[PET-MAD-S 1.6+D3(BJ) (machine-learned potential)] In3As2P in P3m1: shear modulus (Hill average) = 25.40 GPa, Young's modulus (Hill average) = 66.88 GPa, elastic constant C11 = 100.7 GPa, elastic constant C12 = 43.55 GPa, elastic constant C13 = 37.06 GPa, elastic constant C33 = 109.4 GPa
[LDA] bcc Fe in Im-3m: volume = 10.4 Å³/atom [measured: volume 11.77 Å³/atom (300 K, diffraction)]